Computed values

Task: estimate the DFT (r2SCAN) result for Sc6NiRh5 (Immm, #71).
Answer: cell volume per atom 16 A^3/atom

Task: estimate the r²SCAN+U result for CsTl2NpBr6 (P21/c).
Answer: cell volume per atom 41 A^3/atom

Task: estimate the DFT (r2SCAN) result for Ru4Ir5Zn (P4/mmm, #123).
Answer: cell volume per atom 14 A^3/atom

Q: What does r²SCAN+rVV10 give for KI2 (C2/m, #12)?
A: The cell volume per atom is 46 A^3/atom.

Task: estimate the DFT (r2SCAN) result for KRhO2 (R-3m, #166).
Answer: cell volume per atom 13 A^3/atom

Task: estimate the DFT (r2SCAN) result for Sc6PSe3S2 (C2/m, #12).
Answer: cell volume per atom 19 A^3/atom

Q: What does DFT (r2SCAN) give for TiVMnN (I4mm)?
A: The cell volume per atom is 12 A^3/atom.

Task: estimate the DFT (r2SCAN) result for Ca2Ni3Zn (P63/mmc).
Answer: cell volume per atom 16 A^3/atom

Task: estimate the r²SCAN+U+rVV10 result for Tl2Co3F8 (C2/m).
Answer: cell volume per atom 16 A^3/atom

Q: What does DFT (r2SCAN) give for Y2Ti3Si4 (P21/c, #14)?
A: The cell volume per atom is 18 A^3/atom.

Task: estimate the DFT (r2SCAN) result for SrAl4S7 (Pmn21, #31).
Answer: cell volume per atom 23 A^3/atom

Q: What does DFT (r2SCAN) give for SmTaO4 (C2/c, #15)?
A: The cell volume per atom is 13 A^3/atom.

Q: What does DFT (r2SCAN) give for V6BP2 (P-62m, #189)?
A: The cell volume per atom is 12 A^3/atom.

Q: What does DFT (r2SCAN) give for Ta4SiSe8 (F-43m, #216)?
A: The cell volume per atom is 22 A^3/atom.

Q: What does r²SCAN+U give for Sr2MnReO6 double perovskite?
A: The cell volume per atom is 13 A^3/atom.

Q: What does DFT (r2SCAN) give for V4NiPt5 (P4/mmm, #123)?
A: The cell volume per atom is 14 A^3/atom.

Q: What does DFT (r2SCAN) give for BaLa2(Te3O8)(TeO3)2 (C2/c, #15)?
A: The cell volume per atom is 17 A^3/atom.

Q: What does r²SCAN+rVV10 give for Ba7BiSb2O2 (I4/mmm, #139)?
A: The cell volume per atom is 34 A^3/atom.

Task: estimate the r²SCAN+U result for UNp2O6 (Immm, #71).
Answer: cell volume per atom 14 A^3/atom

Task: estimate the DFT (r2SCAN) result for CaMn6Ge6 (Immm, #71).
Answer: cell volume per atom 16 A^3/atom

Task: estimate the DFT (r2SCAN) result for Ba3Al5 (P63/mmc, #194).
Answer: cell volume per atom 29 A^3/atom

Q: What does r²SCAN+rVV10 give for C14H11NO (P21, #4)?
A: The cell volume per atom is 10 A^3/atom.

Q: What does DFT (r2SCAN) give for NaCl-type ScO?
A: The cell volume per atom is 11 A^3/atom.

Q: What does r²SCAN+rVV10 give for C12H12N2O6 (P-1)?
A: The cell volume per atom is 9 A^3/atom.
In the lab, it shows a volume of 9.74 Å³/atom (298 K, diffraction).